According to PBE, vanadium niobium tungsten oxide (V2NbWO8) in Imm2, orthorhombic has a density of states within about 0.4 eV of the Fermi level of 0.450 states/eV per atom, a spin polarisation near the Fermi level of 31.38 % and a largest spin moment on one atom of 1.703 μB. According to PBE, the (110) surface plane of hafnium vanadium oxide (HfVO4) in I4_1md, tetragonal (9.5 Å slab) (remark: doubtful) has a density of states within about 0.2 eV of the Fermi level of 0.190 states/eV per atom and a spin polarisation near the Fermi level of 99.95 %. At the PBE+D3(BJ) level, indium gallium phosphide (In2GaP3) in P3m1, trigonal shows a calculated widest gap near the Fermi level of 0.720 eV and a calculated gap between filled and empty levels of 0.720 eV. At the GFN1-xTB (tight binding) level, a neutral Si-on-Mo antisite defect in C4MoSi3 in P3m1, trigonal (calculated in a cell of 32 atoms) shows a density of states within about 0.4 eV of the Fermi level of 0.226 states/eV per atom. At the PBE level, scandium tantalum niobium oxide (Sc2TaNbO8) in P2, monoclinic (remark: doubtful) shows a hole mass (harmonic mean over directions) of 2.571 m_e. At the rev-vdW-DF2 level, Sb substituting for Sn in cotunnite-type SnCl2 in Pnma (1 in 8) shows a calculated widest gap near the Fermi level of 1.603 eV and a calculated gap between filled and empty levels of 0.576 eV. Measurements on undoped SnCl2 (Pnma) find a band gap of 3.9 eV (300 K, diffuse reflectance). At the LDA level, the neutral H interstitial in Ge2Si3 in R-3m, rhombohedral (30-atom host supercell, Si-rich regime) (remark: doubtful: it includes the strain energy of another functional's geometry) shows a defect formation energy of 1.12 eV. At the PET-MAD-S 1.6 (machine-learned potential) level, the (010) surface plane of intermetallic W3Mo2 in Fmmm, orthorhombic (4.5 Å slab) shows a surface energy of 3.20 J/m². At the PBE+D3(BJ) level, a two-dimensional crystal of alpha-tin monoxide in P4/nmm, tetragonal (thickness 1 layer) shows a cleavage energy of 0.54 J/m². At the PBEsol level, a substitutional Sn atom (site 2 of 4) in Si (silicon) in P-1, triclinic (1 of 32 replaced) (remark: doubtful: it includes the strain energy of another functional's geometry) shows a substitution energy of 0.31 eV. According to HSE06@PBE, the (11-20) surface of MgCdTe2 in P3m1 (4.6 Å film) has an ionization potential of 6.28 eV. According to PBE, AgAu3I4In4N4 in C2, monoclinic has a density of 7.103 g/cm³, a mean distance to the nearest neighbour of 2.326 Å, a lattice constant a of 7.720 Å, a lattice constant b of 13.27 Å, a lattice constant c of 7.874 Å and a β of the conventional cell of 93.21 °. According to r2SCAN, a vanadium dopant on a Mo site (site 2 of 3) in tantalum molybdenum nitride (TaMoN2) in P3, trigonal (1 of 9 replaced) has a density of states within about 0.4 eV of the Fermi level of 0.490 states/eV per atom. At the PBEsol level, the (001) surface plane of NiSi (nickel monosilicide) in Pmmn, orthorhombic (9.4 Å slab) shows a work function of 4.59 eV. Measurements on NiSi (Pnma) find a work function of 4.82 eV. According to PBE+D3(BJ), 4H-gallium selenide has a lattice constant a of 3.779 Å and a lattice constant c of 31.82 Å. Experimentally, it has a = 3.755, c = 31.99 Å (4-layer polytype, crystal structure determination). According to PBE, Ge4HfO16Si2Zr in C2/m, monoclinic has a hole mass (harmonic mean over directions) of 1.710 m_e. At the PBE level, C2GeSi3 in Imm2, orthorhombic shows a volume of 13.4 Å³ per atom. At the WC level, the (100) surface plane of barium platinum silicide (BaPtSi3) in I4mm, tetragonal (6.6 Å slab) (remark: doubtful: it includes the strain energy of another functional's geometry) shows a surface energy of 1.07 J/m². At the PBE+D3(BJ) level, a two-dimensional crystal of HfTe2 (hafnium ditelluride) in P-3m1, trigonal (N = 3 layers) shows a work function of 4.75 eV. At the rigid-ion Morse (force field) level, magnesium zinc oxide (Mg5Zn3O8) in I4/mmm, tetragonal shows an energy of mixing from ZnO and MgO in the Fm-3m structure of 2.605 meV/atom. According to optB88-vdW, tetragonal bismuth oxide iodide in P4/nmm, tetragonal has a calculated smallest direct gap of 1.826 eV. As measured, it has a smallest direct gap of 1.94 eV (298 K, optical absorption). According to PBE, Hg3SSe3Te2Zn3 in P31m, trigonal (remark: doubtful) has a shear modulus (Hill average) of 16.04 GPa, a Young's modulus (Hill average) of 42.93 GPa, a Poisson's ratio (Hill average) of 0.339, a longitudinal speed of sound in a polycrystal of 3.185 km/s, a transverse speed of sound in a polycrystal of 1.573 km/s and an elastic Debye temperature of 172.7 K. According to PBE, the (110) surface plane of intermetallic RuFe in Pm-3m, cubic (8.4 Å slab) has a net moment of 1.47 μB per atom. At the LDA level, a Cs dopant on a K site in cubic potassium fluorosilicate in Fm-3m, cubic (1 of 8 replaced) shows a substitution energy of 0.24 eV.